Computed values

Q: What does r²SCAN give for monoclinic CaMnAs2 (P21/m)?
A: The energy of formation is -0.9 eV per atom.

Task: estimate the PBE result for IrCuB (Fdd2).
Answer: volume 12 Å³ per atom
In experiments on it, the volume is 11.74 Å³/atom (diffraction).

Q: What does r²SCAN give for orthorhombic Cr3MnZnB5 (Cmcm)?
A: The largest atomic moment is 2.79 μB, the magnetisation is 0.20 T, the size of the spin polarisation at Fermi level is 15 % and the lead of parallel spins over the best other order is -9 meV per magnetic atom.

Q: What does HSE06 give for orthorhombic CsKTe (Pnma)?
A: The theoretical least direct gap is 2.88 eV.

Q: What does HSEsol give for triclinic K2SbCl6 (P-1)?
A: The energy of formation is -1.4 eV per atom.

Task: estimate the PBE result for ErPt2Si2 (P4/nmm).
Answer: energy of formation -1.1 eV per atom

Task: estimate the HSE06 result for monoclinic Li2SrP4O12 (C2).
Answer: volume 14 Å³ per atom

Q: What does r2SCAN+U give for α-iron(II) molybdate?
A: The volume is 13 Å³ per atom.

Q: What does PBE give for Au4Zn (I4/m)?
A: The shear modulus is 10 GPa and the Young's modulus is 28 GPa.

Q: What does HSE06 give for ZnGeF6 (R-3)?
A: The theoretical band gap is 7.2 eV.

Task: estimate the r²SCAN result for rhombohedral PdAu3Sb2 (R-3m).
Answer: net moment 0.0 μB per atom

Task: estimate the r2SCAN+rVV10 result for TlGaS2 (I4/mcm).
Answer: volume 23 Å³ per atom

Q: What does r²SCAN give for GePN3 (P21)?
A: The bulk modulus is 121 GPa.

Task: estimate the HSE06 result for trigonal Hg3MnS2F6 (P-3m1).
Answer: narrowing of the HSE06 gap on aligning the spins -0.01 eV and HSE06 gap with parallel spins 4.28 eV

Task: estimate the r²SCAN result for tetragonal Ta2Ni2Ru (I4/mmm).
Answer: bulk modulus 252 GPa

Task: estimate the HSE06 result for La2SeS2 (Pnma).
Answer: volume 26 Å³ per atom